First-principles data

According to DFT-LDA, a two-dimensional (2D) nanosheet of CuSnO₂ (in-plane ε_xx = ε_yy = +1.5%) (remark: doubtful: the average over energy may be far from the value at the Fermi level itself, and can even change the other way) has a N(E) within ~0.2 eV of E_F of 0.279 states/eV per atom. According to GGA-PBEsol, pyrargyrite (silver orthothioantimonite) (pressure: 1.5 GPa) has a CBM effective mass of 0.39 m₀. At the GGA-PBEsol level, TaNbP2 [Cc] shows an energy relative to the Pc ordering of -0.107 meV/atom. According to RPBE+U, trigonal CdMgSSe [P3m1, No. 156] has a minimum optical phonon frequency ω_min at the Γ point (imaginary modes negative) of 59.81 1/cm. According to SevenNet-l3i5 (machine-learned potential), Mg6BSi2 [P-62m] (remark: without LO-TO splitting) has a highest phonon wavenumber at q = 0 (without LO–TO splitting) of 389 1/cm. According to r2SCAN+SOC, rhombohedral YTaC₂ [R3̄m, No. 166] has an electronic density of states at the Fermi level N(E_F) of 0.143 states/eV per atom. At the r²SCAN level, wurtzite AlN [P63mc] (-4.5% uniaxial strain along [11-20], other dimensions held) shows a hole effective mass (harmonic mean over directions) of 0.843 m₀. According to r²SCAN, RbHgSe [Cmcm] has a N(E) within ~0.2 eV of E_F of 1.136 states/eV per atom. According to TPSS, cubic cerium monosulfide (CeS) [Fm3̄m, No. 225] has a volume of 23 Å³ per atom. When it is measured, the volume is 24.11 Å³/atom (diffraction). According to RPBE, monoclinic Y₄SbO₄Cl [C2/m, No. 12] (remark: doubtful: so small a gap may close between the k-points) has a calculated electronic band gap of 0.1 eV. At the GGA-PBEsol level, WN [P63mc] shows a N(E) within ~0.2 eV of E_F of 0.666 states/eV per atom, a ⟨v_F⟩ of 4.010 10⁵ m/s and a ΔE relative to the WC-type structure of 64.72 meV/atom. At the HSE level, tetragonal copper indium selenide (CuInSe₂) [P4̄m2, No. 115] (-2% (001) biaxial strain) (remark: doubtful: the gap is so narrow that the bands may be crossed or inverted) shows a calculated electronic band gap of 0.0 eV. In experiments on unstrained CuInSe2 (I-42d), the band gap is 1.0 eV. At the SCAN level, orthorhombic NiSn₄ [Ccce, No. 68] (remark: doubtful) shows a N(E) within ~0.2 eV of E_F of 0.366 states/eV per atom. According to DFT-LDA, monoclinic MgZnSi₂N₄ [Pc, No. 7] has a CBM effective mass of 0.35 m₀. According to GGA-PBEsol, trigonal CrWN₂ [P3̄m1, No. 164] (remark: doubtful) has a N(E) within ~0.4 eV of E_F of 0.568 states/eV per atom. According to GGA-PBEsol, orthorhombic Ge₅Si [Imm2, No. 44] (ε_biax = +1% in the (001) plane, all other strains zero) has an average nearest-neighbor distance of 2.441 angstrom, a shortest Ge–X distance (X in the first shell) of 2.422 angstrom and a longest Ge–neighbour distance in the first coordination sphere of 2.479 angstrom. At the GGA-PBE level, monoclinic MgZn₅S₆ [Cm, No. 8] (+2% [001] uniaxial strain) shows an elastic strain energy of 1.753 meV/atom and a uniaxial stress (+ tensile, − compressive) of 1.433 GPa. According to DFT-LDA, face-centered cubic palladium has an incompressibility of 225 GPa. Experimentally, it has a bulk modulus of 180.8 GPa (fcc). At the GGA-PBEsol level, rhombohedral InCu₃O₂ [R3̄m, No. 166] (pressure: 10 GPa) shows a N(E) within ~0.2 eV of E_F of 0.139 states/eV per atom. According to GGA-PBE, monoclinic Pt₂PdIrSi₄ [Pm, No. 6] (remark: doubtful: it includes the strain energy of another functional's geometry) has a formation enthalpy of -0.7 eV per atom. According to rev-vdW-DF2, hexagonal LuZn₃PAs₂ [P6̄m2, No. 187] (+0.5% [0001] uniaxial strain) has a calculated electronic band gap of 0.4 eV. At the PET-MAD-S 1.6+D3(BJ) (machine-learned potential) level, trigonal PbZrN₂ [P3m1, No. 156] shows a volume of 20 Å³ per atom. At the GGA-PBEsol level, tetragonal Sr₄As₂O [I4/mmm, No. 139] (+3% [110] uniaxial strain, lateral dimensions fixed) (remark: doubtful) shows a ⟨ε_∞⟩ of 8.637. At the GGA-PBEsol level, a two-dimensional (2D) nanosheet of tungsten(IV) selenide (WSe₂) (in-plane ε_xx = ε_yy = +1%) shows a conduction band minimum below the vacuum level of 3.6 eV. According to r²SCAN, monoclinic Ti₂HfMoC₄ [P2/m, No. 10] has a N(E) within ~0.2 eV of E_F of 0.365 states/eV per atom. At the DFT-LDA level, trigonal GeSSe [P3m1, No. 156] shows a volume of 20 Å³ per atom. At the rev-vdW-DF2 level, hexagonal molybdenum(IV) telluride (+1% [112̄0] uniaxial strain) shows an elastic strain energy of 0.830 meV/atom and a uniaxial stress (+ tensile, − compressive) of 1.099 GPa. According to r²SCAN, monoclinic NaV₁₁O₁₇ [Cm, No. 8] has a magnetic moment per atom of 0.1 μ_B/atom. According to WC, O3-potassium chromium disulfide (ferromagnetic (101̄0) planes stacked antiferromagnetically) has a magnetic moment per atom of 0.0 μ_B/atom. At the rSCAN level, hexagonal RhCo [P6̄m2, No. 187] shows a magnetic moment per atom of 1.4 μ_B/atom. According to SevenNet-0 (machine-learned potential), InAl2BN4 [Cm] has a volume of 11 Å³ per atom. At the SevenNet-0 (machine-learned potential) level, monoclinic Li₄HgGeO₄ [C2/m, No. 12] shows a formation enthalpy of -1.4 eV per atom.